Calculated properties

## FeNi3B2 (space group Fmm2), +2% uniaxial strain along [010]
DFT-PBEsol results
remark: not the ground state
magnetic moment per atom: 0.34 μB per atom

## Si5C3Ge2 (space group R3m)
DFT-PBEsol results
remark: doubtful: the k-mesh, or the interpolation on it, may be too coarse
density of electronic states g(E) within roughly 0.2 eV on either side of the Fermi level: 0.210 states/eV per atom

## NaGaF4 (space group Cmcm)
DFT-PBEsol results
density: 2.922 g/cc
mean NN distance: 1.861 Å
unit cell dimension a: 7.365 Å
lattice constant b: 7.569 Å
c-axis lattice parameter: 6.880 Å
mean distance between the gallium site and the 4 closest atoms: 1.785 Å

## TiWSi4 (space group Amm2)
DFT-PBEsol results
remark: doubtful: it includes the strain energy of another functional's geometry
formation energy from the elements: -0.33 eV/atom

## MnFe2Pt3Ni6 (space group Pmm2), [001], [100] shear strain component = +3%
DFT-PBE results
magnetic moment per atom: 1.21 μB per atom

## Cu2AsCl (space group P-6m2), at p = 8 GPa
DFT (LDA) results
atomic volume: 16.5 Å^3/atom

## Heusler VNi2Sn
DFT-PBE results
mean NN distance: 2.618 Å
unit cell dimension a: 6.046 Å
mean distance between the nickel site and the 8 closest atoms: 2.618 Å
experiment: a = 6.035 Å (diffraction)

## CoPt (space group Pm-3m), at p = 6 GPa
CHGNet 0.3.0 (machine-learned potential) results
remark: without LO-TO splitting
ω_max(Γ): 102 cm⁻¹

## Al4TeSeS2, two-dimensional (2D) nanosheet
r²SCAN+D3(BJ) results
remark: doubtful
electron affinity (EA): 3.79 eV

## zinc-blende cadmium(II) telluride, +2.4% [110] uniaxial strain, lateral dimensions fixed
DFT-PBE results
hole effective mass mh* harmonically averaged over directions: 0.200 m0
strain energy per atom: 3.298 meV atom⁻¹
σ (uniaxial, tension positive): 1.321 GPa
experiment: unstrained CdTe (zincblende, F-43m): hole mass = 0.66 m_e (77 K)

## Zn4S2SeTe (space group Pmm2), (010) plane strained biaxially by -2%
TPSS results
atomic volume: 22.1 Å^3/atom

## Pb2ZrSnO6 (space group P4mm)
GLLB-SC results
electron band mass: 0.40 m0

## CrSi2 (chromium disilicide) (space group I4/mmm)
DFT-PBE results
polycrystalline shear modulus in the Voigt-Reuss-Hill approximation: 171.1 GPa
isotropic Young's modulus in the Voigt–Reuss–Hill (VRH) scheme: 397.3 GPa
total energy with respect to the P6422 structure: -12.74 meV atom⁻¹
Poisson's ratio (Hill): 0.161
aggregate compressional wave velocity VP: 9.176 km/s
polycrystalline transverse sound velocity: 5.833 km/s
experiment: CrSi2 (P6222): shear modulus = 153.3 GPa (single crystal), Young's modulus = 354.6 GPa, Poisson's ratio = 0.18

## Y6PbSn (space group P4/mmm)
SevenNet-l3i5 (machine-learned potential) results
atomic volume: 28.8 Å^3/atom

## Sr2InTaO6 (space group C2/m), +3% biaxial strain in the (100) plane, other dimensions held
DFT-PBEsol results
calculated bandgap energy: 3.52 eV
experiment: unstrained Sr2InTaO6 (P21/c): band gap = 3.84 eV (powder, diffuse reflectance)

## NiSe (nickel monoselenide) (space group P4_2/mmc)
LDA+SOC results
Fermi-surface average of vF: 1.911 10⁵ m/s

## CuPt-ordered InGaP2, (0001) plane strained biaxially by +1.5%
HSE06@PBE results
calculated minimum direct band gap: 1.088 eV
experiment: unstrained Ga0.5In0.5P (CuPt-ordered, R3m): band gap = 1.85 eV (298 K, ordered alloy, smallest gap observed)

## Sb3As (space group R-3m), (0001) plane strained biaxially by +3%
DFT-HSE06 results
calculated bandgap energy: 0.00 eV

## WV3As4 (space group P-3m1)
DFT-PBEsol results
formation energy from the elements: -0.38 eV/atom

## rutile (titanium(IV) oxide), (001) plane strained biaxially by +1.2%
PET-OMat-S (machine-learned potential) results
atomic volume: 10.9 Å^3/atom
experiment: unstrained TiO2 (P42/mnm): volume = 10.39 Å³/atom (300 K, diffraction)

## PbSn4Se5 (space group I4/mmm), uniaxial [100] strain of +2.4%
LAK results
strain energy per atom: 3.050 meV atom⁻¹
σ (uniaxial, tension positive): 1.357 GPa

## Co3SSe2 (space group P4/nmm), at the lattice parameters of Fe3SSe2
rev-vdW-DF2 results
mean NN distance: 2.242 Å
mean distance between the cobalt site and the 8 closest atoms: 2.416 Å

## LiSb2 (space group Cmcm)
PET-MAD-S 1.6 (machine-learned potential) results
remark: without LO-TO splitting
ω_max(Γ): 286 cm⁻¹

## Sr2PbO4 (strontium orthoplumbate) (space group Pbam), uniaxial [100] strain of -1.5%
DFT-PBEsol results
longest Pb bond length in the first coordination shell: 2.291 Å
average transverse strain: 0.468 %

## RbYOTe (space group Pmm2), (001) plane strained biaxially by -2.25%
PET-OMat-S+D3(BJ) (machine-learned potential) results
atomic volume: 32.5 Å^3/atom

## MnRhNiSn (space group F-43m)
RPBE results
density of electronic states g(E) within roughly 0.2 eV on either side of the Fermi level: 0.795 states/eV per atom
Fermi-surface average of vF: 3.981 10⁵ m/s
spin polarisation of the electronic states near the Fermi level: -35.32 %
largest local spin magnetic moment μ_spin: 3.951 Bohr magnetons

## SiO2 (space group C2), -2% biaxial strain in the (001) plane
non-SCC DFTB (tight binding) results
strain energy per atom: 3.796 meV atom⁻¹
mean in-plane normal stress in the tension-positive convention: -1.438 GPa

## Ba2ZnMoO6 (space group Fm-3m), at 4 GPa
DFT-PBEsol results
static εr: 32.4

## zinc-blende copper monobromide
GFN1-xTB (tight binding) results
atomic volume: 24.5 Å^3/atom
experiment: volume = 23.09 Å³/atom (diffraction)

## CdHgZnS3 (space group P3m1)
Stillinger-Weber (force field) results
compression modulus: 77 GPa

## In4PAs2Sb (space group R3m), (0001) plane strained biaxially by -2.25%
TPSS results
calculated bandgap energy: 0.00 eV

## HfZrO4 (hafnium zirconate) (space group P-4m2), uniaxial [001] strain of +2%
DFT-PBE results
hole effective mass mh* harmonically averaged over directions: 1.305 m0
strain energy per atom: 3.044 meV atom⁻¹
σ (uniaxial, tension positive): 4.505 GPa